DFT results

At the DFT-HSE06 level, the (0 0 1) Ni2CoSe4 surface (space group #12) (15.9 Å film) shows a work function φ of 5.26 eV.
At the PBEsol+DMFT level, the (10-10) Co5Mo surface (space group #189) (7.5 Å film) shows a maximum dynamically screened moment of a d shell in the paramagnetic state of 1.110 Bohr magnetons, a largest equal-time local magnetic moment of any d shell of 1.800 Bohr magnetons and a m*/m_band of 2.531.
According to MS0, the Mg_Al defect (site 3 of 4) in Al2GaN2P (space group #156) (1 in 16) (remark: doubtful: it includes the strain energy of another functional's geometry) has an energy of substitution of 0.04 eV.
At the HISS level, the (1 1 0) full-Heusler AuBa2Sb surface (14.3 Å film) shows an electron affinity (EA) of 2.42 eV.
According to SCAN, the Cr_Hf defect in HfO2 (space group #137) (1 in 8) has a calculated largest Eg near the Fermi energy of 2.685 eV and a calculated electronic gap between occupied and empty levels of 2.685 eV. Measurements on undoped HfO2 (phase not stated) find a band gap of 5.65 eV (300 K).
At the DFT-HSE06 level, Zr3HfS6 (space group #12) shows a N(E) within ~0.2 eV of EF of 0.390 states/eV per atom.
At the r²SCAN+D3(BJ)-ATM level, the (0 0 1) AlAg6 surface (space group #12) (6.3 Å film) shows a work function φ of 4.09 eV.
At the DFT-PBEsol level, Ca3PbGe2O8 (space group C2) shows an E_form of -2.32 eV atom⁻¹.
According to r²SCAN+SOC, Cu substituting for Pd (site 2 of 3) in La2Pd4AgSi3 (space group P-4m2) (1 in 16) has a N(E) within ~0.4 eV of EF of 0.518 states/eV per atom.
At the DFT-HSE06 level, Sc2AsO (space group #166) shows an E_form of -2.04 eV atom⁻¹.
According to SCAN+rVV10, the (11-20) Sn2Ge3SeTe4 surface (space group #160) (4.3 Å film) has an ionization energy of 4.97 eV.
According to MACE-MPA-0 (machine-learned potential), the neutral V_O defect (site 1 of 2) in AgBa2B2O6 (space group #12) (66-atom cell, from the pure elements) has a formation enthalpy of 2.52 eV.
At the WC level, the (1 0 0) WTa2B2 surface (space group #127) (18.2 Å film) shows a N(E) within ~0.2 eV of EF of 0.384 states/eV per atom.
According to DFT-PBEsol, RuLa2Ca (space group #12) has a N(E) within ~0.2 eV of EF of 0.756 states/eV per atom, a VRH shear modulus G of 14.20 GPa, a Hill Young's modulus EH of 36.76 GPa, a polycrystalline Poisson's ratio ν (Hill average) of 0.294, a longitudinal sound velocity vl (polycrystalline) of 2.906 km/s and a polycrystalline transverse sound velocity of 1.570 km/s.
According to DFT-r2SCAN, the Sr_Rb defect in VRb2Cl4Br2 (space group #139) (1 in 8) (remark: doubtful: the cells may be in different spin or electronic states, so their differences needn't come from the stated change) has an energy of substitution of -3.30 eV.
At the DFT (LDA) level, a neutral Sn vacancy in Cs2SnBr4I2 (space group I4/mmm) (36-atom cell) shows a calculated largest Eg near the Fermi energy of 0.748 eV and a calculated electronic gap between occupied and empty levels of 0.748 eV. As measured, Cs2SnBr4I2 (alloy, Fm-3m) has an optical gap of 1.63 eV (film, UV-vis-NIR absorption edge).
At the HSE06+D3 level, Be2Cl3I (space group #8) shows a unit-cell parameter a of 12.07 Å, a unit-cell parameter b of 5.371 Å and a lattice constant c of 5.738 Å.
At the DFT-HSE06 level, Ni substituting for Co (14-fold site) in Co5Al6 (space group C2/m) (1 in 15) shows an energy of substitution of -0.37 eV.
According to r²SCAN+D3(BJ), the Te_I defect (3-fold site) in SrI2 (space group #61) (1 in 16) (remark: doubtful: differences from other cells or methods may come from unequal k-meshes, smearings or other settings) has a largest local magnetic moment (spin contribution) of 0.684 Bohr magnetons.
According to DFT-r2SCAN, the (1 1 1) RhIr3 surface (space group #221) (17.6 Å film) (remark: doubtful) has a N(E) within ~0.2 eV of EF of 1.062 states/eV per atom.
According to HISS, Al substituting for Ga (9-fold site) in CaNiGa6 (space group P4/mmm) (1 in 24) has a N(E) within ~0.4 eV of EF of 0.215 states/eV per atom.
At the HSE12 level, the (1 0 0) GaMgAs surface (space group #5) (11.1 Å film) (remark: doubtful) shows a calculated lowest direct band-gap energy E_dir of 0.593 eV.
According to DFT-PBEsol, Cd3MgSSe3 (space group #8) has an E_form of -0.75 eV atom⁻¹.
At the DFT-r2SCAN level, the neutral V_Se defect (site 1 of 4) in MoTa2Se4Te2 (space group #156) (36-atom cell, from the pure elements) (remark: doubtful: it includes the strain energy of another functional's geometry) shows a formation enthalpy of 2.29 eV.